1. W: DFT (PBEsol) Poisson's ratio (Hill average) 0.293, longitudinal speed of sound in a polycrystal 5.246 km/s, transverse speed of sound in a polycrystal 2.840 km/s, elastic Debye temperature 376.6 K [expt.: Poisson's ratio = 0.28 (bulk), longitudinal speed of sound = 5410 m/s, or 5.41 km/s, transverse speed of sound = 2890 m/s, or 2.89 km/s (298 K, annealed), Debye temperature = 400 K (low-temperature value)]
2. LiF (lithium fluoride): DFT (PBE) Poisson's ratio (Hill average) 0.216, longitudinal speed of sound in a polycrystal 7.190 km/s, transverse speed of sound in a polycrystal 4.327 km/s, elastic Debye temperature 702.3 K [expt.: Poisson's ratio = 0.214, longitudinal speed of sound = 7.32 km/s, transverse speed of sound = 4.31 km/s, Debye temperature = 734 K (0 K)]
3. Cs₂SnI₆ (cesium tin iodide) (space group Fm-3m): r2SCAN meta-GGA Poisson's ratio (Hill average) 0.273, longitudinal speed of sound in a polycrystal 1.949 km/s, transverse speed of sound in a polycrystal 1.089 km/s, elastic Debye temperature 100.7 K
4. zinc-blende GaSb (space group F-43m), at 8 GPa: DFT (PBEsol) Poisson's ratio (Hill average) 0.330, longitudinal speed of sound in a polycrystal 4.590 km/s, transverse speed of sound in a polycrystal 2.313 km/s, elastic Debye temperature 262.9 K [expt.: GaSb (F-43m) at ambient pressure: longitudinal speed of sound = 4.3 km/s, transverse speed of sound = 2.52 km/s; GaSb (zincblende, F-43m) at ambient pressure: Poisson's ratio = 0.31, Debye temperature = 266.1 K (from elastic constants, referred to 0 K)]
5. B1 LiBr: DFT (PBEsol) Poisson's ratio (Hill average) 0.230, longitudinal speed of sound in a polycrystal 3.862 km/s, transverse speed of sound in a polycrystal 2.287 km/s, elastic Debye temperature 278.8 K [expt.: Poisson's ratio = 0.256 (298 K, isotropic value quoted from compiled elastic data), longitudinal speed of sound = 3.622 km/s (NaCl structure, polycrystal, derived from elastic constants and density, VRH average), transverse speed of sound = 2.07 km/s (at 298 K), Debye temperature = 249 K (NaCl structure, 298 K, from elastic constants)]
6. face-centered cubic Re: DFT (PBEsol) Poisson's ratio (Hill average) 0.282, longitudinal speed of sound in a polycrystal 5.575 km/s, transverse speed of sound in a polycrystal 3.073 km/s, elastic Debye temperature 417.2 K [expt.: Re (P63/mmc): Poisson's ratio = 0.26 (polycrystal, 298 K), longitudinal speed of sound = 5.3 km/s (polycrystal), transverse speed of sound = 2.89 km/s (ultrasonic); Re (phase not stated): Debye temperature = 416 K (determined at low temperature)]
7. AlN (aluminum nitride) (space group F-43m): DFT (PBEsol) Poisson's ratio (Hill average) 0.253, longitudinal speed of sound in a polycrystal 10.54 km/s, transverse speed of sound in a polycrystal 6.061 km/s, elastic Debye temperature 915.1 K [expt.: AlN (P63mc): Poisson's ratio = 0.24 (ceramic, substrate material), longitudinal speed of sound = 10.4 km/s, transverse speed of sound = 6.4 km/s (from the single-crystal elastic constants); AlN (wurtzite, P63mc): Debye temperature = 1150 K]
8. cubic perovskite CdCsF₃: DFT (PBEsol) Poisson's ratio (Hill average) 0.318, longitudinal speed of sound in a polycrystal 4.148 km/s, transverse speed of sound in a polycrystal 2.143 km/s, elastic Debye temperature 273.4 K [expt.: Poisson's ratio = 0.307 (perovskite (cubic), 298 K, Hill average from single-crystal constants, ultrasonic pulse), longitudinal speed of sound = 4.226 km/s (cubic perovskite, 298 K, Hill average of single-crystal elastic constants, ultrasonic pulse), Debye temperature = 284.2 K (perovskite (cubic), 298 K, from elastic constants, from room-temperature elastic constants, Hill average)]
9. zincblende BeTe, at 6 GPa: DFT (PBEsol) Poisson's ratio (Hill average) 0.271, longitudinal speed of sound in a polycrystal 5.088 km/s, transverse speed of sound in a polycrystal 2.852 km/s, elastic Debye temperature 346.5 K
10. CdTe (cadmium telluride): DFT (PBEsol) Poisson's ratio (Hill average) 0.347, longitudinal speed of sound in a polycrystal 3.212 km/s, transverse speed of sound in a polycrystal 1.553 km/s, elastic Debye temperature 160.1 K [expt.: Poisson's ratio = 0.4, longitudinal speed of sound = 3.35 km/s (zincblende), transverse speed of sound = 1.7 km/s (zincblende, 300 K), Debye temperature = 162 K]
11. rocksalt ZnO: DFT (PBE) Poisson's ratio (Hill average) 0.336, longitudinal speed of sound in a polycrystal 6.129 km/s, transverse speed of sound in a polycrystal 3.047 km/s, elastic Debye temperature 470.2 K [expt.: ZnO (P63mc): Poisson's ratio = 0.351 (ceramic, 298 K, 0.5% porosity), longitudinal speed of sound = 6.33 km/s, transverse speed of sound = 2945 m/s (single crystal, thickness shear mode); ZnO (wurtzite, P63mc): Debye temperature = 416 K (calorimetric, low-temperature limit)]
12. rocksalt RbF (space group Fm-3m): DFT (PBEsol) Poisson's ratio (Hill average) 0.286, longitudinal speed of sound in a polycrystal 3.503 km/s, transverse speed of sound in a polycrystal 1.917 km/s, elastic Debye temperature 226.9 K [expt.: Poisson's ratio = 0.299 (rock salt, 295 K, Hill average of single-crystal constants, ultrasonic pulse), longitudinal speed of sound = 3.416 km/s (rock salt, 295 K, Hill average of single-crystal constants, ultrasonic pulse), transverse speed of sound = 1.828 km/s (rock salt, 295 K, Hill average of single-crystal constants, ultrasonic pulse), Debye temperature = 222 K (rocksalt, from elastic constants, zero-temperature value from experimental elastic constants)]